DFT results

| compound | space group | case | functional | valence band maximum below the vacuum level [eV] | experimental value |
|---|---|---|---|---|---|
| InGa2Al3P6 | C2 | (100) face, 5.9 Å thick | r2SCAN meta-GGA | 5.83 | - |
| InGeS3 | P-31m | nanosheet, N = 4 layers | r²SCAN+D3(BJ) | 6.40 | - |
| MgPbSnSe3 | P3m1 | (11-20) face, 6.2 Å thick | revTPSS | 4.58 | - |
| ordered Sc0.4In0.2Ga0.4N | C2/m | (001) face, 9.9 Å thick | HSE06 hybrid DFT | 5.87 | - |
| ordered In0.4Ga0.6P0.8As0.2 | Imm2 | (100) face, 6.0 Å thick | r2SCAN meta-GGA | 5.29 | - |
| strontium selenite | P21/m | (100) face, 16.9 Å thick | HSE12 | 6.21 | - |
| PdTl2Cl6 | Fm-3m | (111) face, 11.2 Å thick | optB88-vdW | 7.17 | - |
| Sr3SSe2 | P-3m1 | (11-20) surface, 8.7 Å film | DFT (PBEsol) | 4.22 | - |
| rutile (titanium dioxide) | - | (110) face, 6.5 Å thick | DFT (PBEsol) | 7.52 | ionisation energy = 8.2 eV ((110) face) |
| MgHg2Te3 | Imm2 | (100) face, 9.2 Å thick | HSE06 hybrid DFT | 5.69 | - |
| Mg2SnSiP4 | I-4 | (100) surface, 14.5 Å film | N12-SX | 5.18 | - |
| BiAs3S6 | P21/m | nanosheet, N = 2 layers | rVV10 | 5.38 | - |
| Cu2SiS3 | Imm2 | (100) face, 10.9 Å thick | DFT-LDA | 5.53 | - |
| Ra2CaSeO6 | Fm-3m | (110) face, 11.7 Å thick | MS0 | 5.02 | - |
| CuIn2Se3Cl | Cm | (010) face, 8.2 Å thick | DFT (PBEsol) | 5.01 | - |
| ordered Ge0.5Si0.5O2 | P-421m | (001) face, 11.2 Å thick | PBE0@PBE | 8.13 | - |
| CdGaSbSe | R3m | (11-20) surface, 15.1 Å film | r2SCAN meta-GGA | 5.17 | - |
| Ga2NP | Pmc21 | (110) face, 12.1 Å thick | r2SCAN meta-GGA | 5.49 | - |
| calcium hexafluorotitanate | - | (001)-oriented film, ca. 8 Å thick, outermost fluorine exchanged for chlorine | r2SCAN meta-GGA | 8.52 | - |
| uranium dinitride | Fm-3m | (111) face, 12.1 Å thick | r2SCAN meta-GGA | 5.62 | - |
| RbGdTe4 | P4/nbm | (100) face, 6.8 Å thick | HSEsol | 5.31 | - |
| Pb4CdSTe4 | R-3m | (11-20) face, 8.8 Å thick | r²SCAN+rVV10 | 4.98 | - |
| strontium tellurate | P2/c | (010) face, 12.1 Å thick | r2SCAN meta-GGA | 5.81 | - |
| lithium arsenide | P63/mmc | (0001) face, 15.6 Å thick | PBEsol+D3(BJ) | 2.63 | - |